1. hexagonal Ir3 Ru3 V2 (#187): DFT-PBEsol (remark: without LO-TO splitting) highest zone-center phonon frequency 244 cm⁻¹
2. SrNi2P2 (I4/mmm): LAK (remark: doubtful: it includes the strain energy of another functional's geometry) formation energy -0.8 eV per atom
3. Ta2IrPtCu2Al2 (P-4m2): PET-MAD-S 1.6 (machine-learned potential) lowest optical phonon at the zone centre (negative if imaginary) -33.89 cm⁻¹
4. monoclinic As1 Ba2 Bi3 Ca2 Zn2 (#8): DFT-r2SCAN volume 32 Å³ per atom
5. α-Si3N4 (P31c), +1.5% biaxial strain in the (11-20) plane: DFT-PBEsol computed smallest direct gap 4.643 eV [experimental value: unstrained Si3N4 (P31c): optical gap 5.6 eV (powder, diffuse reflectance edge)]
6. tetragonal Al3 Co1 Ti2 (#123), cell parameters taken from Mn<sub>2</sub>CoAl<sub>3</sub>: DFT-PBEsol computed band gap 0.0 eV
7. monoclinic Ce3 Li2 Na1 S6 (#12): PET-OMat-S (machine-learned potential) formation energy -1.7 eV per atom
8. TaRh2Al (P4/mmm): DFT-HSE06 volume 14 Å³ per atom
9. hexagonal Fe1 In2 Zr6 (#189): SevenNet-l3i5 (machine-learned potential) formation energy -0.3 eV per atom
10. trigonal Al2 In1 N3 (#156): DFT-PBEsol computed smallest direct gap 1.136 eV
11. cubic Al1 Ta1 Ti2 (#225): DFT-PBEsol computed band gap 0.0 eV
12. tetragonal Pd2 Pt1 V1 (#123): HISS volume 15 Å³ per atom
13. rhombohedral K2 O8 Pb1 Se2 (#166): EV93 mean electronic relative permittivity 3.043, long-wavelength refractive index (mean over directions) 1.744, birefringence (extraordinary less ordinary index) -0.101
14. rhombohedral Cl6 Cu2 Sn1 (#146): HSE06+D3(BJ) computed smallest direct gap 2.418 eV
15. monoclinic Cu1 Mn1 Ni2 (#15): r²SCAN+rVV10 (remark: not the ground state; doubtful: it includes the strain energy of another functional's geometry) energy of mixing from NiCu and NiMn in the Pmmn structure -213.3 meV/atom
16. tetragonal Br5 Ga1 K4 (#79): DFT-PBEsol formation energy -1.6 eV per atom
17. K4Au4Se3S (Pm): evGW0@r²SCAN computed band gap 3.4 eV
18. orthorhombic Cd1 O3 Sr2 (#44), +2.4% (001) biaxial strain: DFT-HSE06 (remark: without LO-TO splitting) highest zone-center phonon frequency 463 cm⁻¹
19. A15 Ti<sub>3</sub>Ir, +3.6% biaxial (001) strain at constant perpendicular cell length: SevenNet-l3i5 (machine-learned potential) lowest optical phonon at the zone centre (negative if imaginary) 42.55 cm⁻¹
20. orthorhombic Cd1 S4 Zn3 (#38), +1.6% (001) biaxial strain: DFT-r2SCAN energy relative to the unstrained cell 2.547 meV/atom, mean in-plane stress, positive in tension 1.199 GPa
21. tetragonal Cs1 I2 Li1 (#129), uniaxial strain ∥ [001]: +3%: evGW0@r²SCAN computed smallest direct gap 6.248 eV
22. orthorhombic Mg2 S3 Se1 Sr2 (#25): DFT-HSE06 computed band gap 3.1 eV
23. tetragonal As1 B4 P2 Sb1 (#115): GLLB-SC computed smallest direct gap 1.187 eV
24. chalcopyrite ZnSiP<sub>2</sub>, P = 10 GPa: WC computed band gap 1.0 eV [experimental value: ZnSiP2 (chalcopyrite, I-42d) at ambient pressure: band gap 2.07 eV (pseudodirect)]